Calculated properties

KSi2P3 (C2/c) | optB86b-vdW | average volume per atom 22.4 Å³/atom [experimental value: volume = 22.44 Å³/atom (296 K, diffraction)]
Heusler Ru2TiSn (Fm-3m) | B3LYP | average volume per atom 15.6 Å³/atom
double perovskite Ba2GdNbO6 (I4/m), on the r2SCAN+D3 structure | DFT-HSE06 (remark: on the structure from r²SCAN+D3, of the electrons alone, at long wavelengths) | index of refraction (n) 2.07 | birefringence Δn 0.0167
CdGeP2 chalcopyrite, on the r2SCAN structure | r2SCAN with independent particles and G0W0's gap, where absorption reaches 1 per μm | computed optical bandgap 1.85 eV [experimental value: band gap = 1.8 eV]
monoclinic ZrO2 (P2_1/c) | SCAN | average volume per atom 11.8 Å³/atom [experimental value: volume = 11.72 Å³/atom (diffraction)]
Li2CdGeS4 (Pmn21) | DFT-PBEsol | E_form -0.86 eV/atom
rock salt UO | DFT-r2SCAN | average volume per atom 14.5 Å³/atom [experimental value: volume = 14.89 Å³/atom (diffraction)]
Pd2Al (Pnma) | PBE0 | E_form -1.00 eV/atom
Mo2C (Pbcn) | r2SCAN0 | E_form -0.10 eV/atom [experimental value: formation enthalpy = -52.3 kJ/mol (orthorhombic, 298 K)]
CsGeB3O7 (Pna21) | LAK | average volume per atom 13.8 Å³/atom [experimental value: volume = 13.69 Å³/atom (293 K, diffraction)]
LaSbS2Br2 (P2_1/c) | revPBE (remark: it relaxed far from the starting structure) | E_form -1.30 eV/atom
NaBH4 (P4_2/nmc) | PBE0 | polycrystalline shear modulus G 10.5 GPa | tensile modulus (isotropic) 26.8 GPa | isotropic transverse contraction ratio 0.278
Sr2CdGe2OS6 (P-421m) | r2SCAN+rVV10 | atomisation energy per atom 4.31 eV/atom
CsCeCdSe3 (Cmcm) | RPBE (remark: in its own antiferromagnetic order) | magnetization M 0.00 Bohr magnetons per atom
Sr2CaWO6 (P21/c) | vdW-DF-cx | computed direct band gap 3.22 eV [experimental value: band gap = 3.6 eV (powder, diffuse reflectance)]
Heusler Ru2MnGe | vdW-DF-cx (remark: in its own antiferromagnetic order) | magnetization M 0.00 Bohr magnetons per atom
scheelite-type BaMoO4 (I4_1/a) | MS2 | C33 81.8 GPa | C44 27.0 GPa | C66 32.5 GPa
tetragonal spinel Mn3O4 | DFT-r2SCAN | isotropic transverse contraction ratio 0.348 | C11 270 GPa | C12 90.4 GPa | C13 106 GPa | C33 165 GPa | C44 50.6 GPa
Ba5(BO3)3F (Pnma) | optB86b-vdW | cell parameter a 7.578 Å | b 14.747 Å | unit cell dimension c 10.295 Å [experimental value: a = 7.608, b = 14.83, c = 10.287 Å (293 K, diffraction, on the paper's own axes)]
NdB6 (Pm-3m) | rVV10 | polycrystalline shear modulus G 109 GPa | tensile modulus (isotropic) 272 GPa | isotropic transverse contraction ratio 0.241 | C11 456 GPa | C12 33.8 GPa | C13 33.8 GPa [experimental value: C11 = 469 GPa (single crystal, 200 K, ultrasonic), C12 = 73 GPa (single crystal, 200 K, ultrasonic)]
hexagonal YAlO3 (P63/mmc) | BLYP | cell parameter a 3.506 Å | unit cell dimension c 11.541 Å [experimental value: a = 3.68, c = 10.52 Å ((1,0)-type)]
RbSb (P2_12_12_1), on the r2SCAN+rVV10 structure | an optimally tuned hybrid with spin-orbit coupling | computed bandgap 1.35 eV [experimental value: band gap = 0.88 eV]
LuAu2 (I4/mmm) | r2SCAN+D4 | cell parameter a 3.637 Å | unit cell dimension c 8.883 Å [experimental value: a = 3.623, c = 8.875 Å (MoSi2 type)]
VCl3 (R-3) | B3LYP | magnetization M 0.50 Bohr magnetons per atom